Task: estimate the DFT-r2SCAN result for KSrNbMoO$_6$ in Fddd.
Answer: atomic volume 12.7 Å³/atom

Task: estimate the DFT-r2SCAN result for Zr6AlGe in C2/m.
Answer: atomic volume 21.2 Å³/atom

Task: estimate the r2SCAN+rVV10 result for SnMo$_2$O$_5$ in Pmmm.
Answer: atomic volume 12.2 Å³/atom

Q: What does DFT-r2SCAN give for Co$_2$Pt in P$\bar{3}$m1?
A: The atomic volume is 12.6 Å³/atom.

Q: What does r2SCAN+U+rVV10 give for Bi$_2$NiHfO$_6$ in P2$_1$/c?
A: The atomic volume is 13.2 Å³/atom.

Task: estimate the r2SCAN+rVV10 result for Cs$_{10}$MoAs$_{14}$O$_3$SI$_2$ in P1.
Answer: atomic volume 36.4 Å³/atom

Q: What does r2SCAN+rVV10 give for GeSbBr8 in P-1?
A: The atomic volume is 33.2 Å³/atom.

Task: estimate the DFT-r2SCAN result for Ru$_4$C in Cmmm.
Answer: atomic volume 12.2 Å³/atom

Task: estimate the DFT-HSE06 result for stannite-type Cu$_2$ZnSiS$_4$.
Answer: atomic volume 18.3 Å³/atom
When Cu2ZnSiS4 (Pmn21) is measured, the volume is 18.26 Å³/atom (296 K, diffraction).

Task: estimate the r2SCAN+U result for Cu$_8$W$_3$MoTc$_4$O$_{24}$ in R$\bar{3}$.
Answer: atomic volume 10.6 Å³/atom

Task: estimate the DFT-r2SCAN result for Ti$_2$MoC$_3$ in Pnma.
Answer: atomic volume 10.2 Å³/atom

Q: What does r2SCAN+rVV10 give for Cu$_2$HgRuSe$_4$ in P2$_1$/c?
A: The atomic volume is 19.8 Å³/atom.

Q: What does r2SCAN+rVV10 give for ZrNb$_2$O$_7$ in P2$_1$2$_1$2$_1$?
A: The atomic volume is 10.2 Å³/atom.

Q: What does DFT-HSE06 give for MgMn3O4 in P-43m?
A: The atomic volume is 12.8 Å³/atom.

Task: estimate the DFT-r2SCAN result for Ga$_3$Al$_{10}$O$_{17}$ in Cmcm.
Answer: atomic volume 10.5 Å³/atom

Q: What does DFT-r2SCAN give for CuZr$_2$MoN$_4$ in P6$_3$/mmc?
A: The atomic volume is 12.5 Å³/atom.

Task: estimate the r2SCAN+rVV10 result for MgBeS$_2$ in P3m1.
Answer: atomic volume 15.9 Å³/atom

Q: What does DFT-r2SCAN give for YNiRuIrPdZn in Pm?
A: The atomic volume is 16.3 Å³/atom.

Task: estimate the DFT-r2SCAN result for SrGa$_2$ in P6/mmm.
Answer: atomic volume 25.6 Å³/atom

Q: What does DFT-r2SCAN give for Sr$_3$ZrO$_5$ in Pmc2$_1$?
A: The atomic volume is 16.2 Å³/atom.

Q: What does r2SCAN+rVV10 give for Pt$_3$CTe in P$\bar{1}$?
A: The atomic volume is 17.1 Å³/atom.

Task: estimate the DFT-r2SCAN result for CrB2 in R-3m.
Answer: atomic volume 7.8 Å³/atom
Experiment gives CrB2 (P6/mmm) a volume of 7.82 Å³/atom (diffraction).

Task: estimate the r2SCAN+rVV10 result for FeAl3O6 in P-6m2.
Answer: atomic volume 9.4 Å³/atom

Task: estimate the DFT-r2SCAN result for GeIrO$_4$ in I4$_1$md.
Answer: atomic volume 10.0 Å³/atom